DFT results

Formula, Symmetry, Theory, Average volume per atom [Å^3/atom], expt.
MnLiO4, "Cmcm, No. 63", r2SCAN+rVV10, 11, volume 12.27 Å³/atom (diffraction)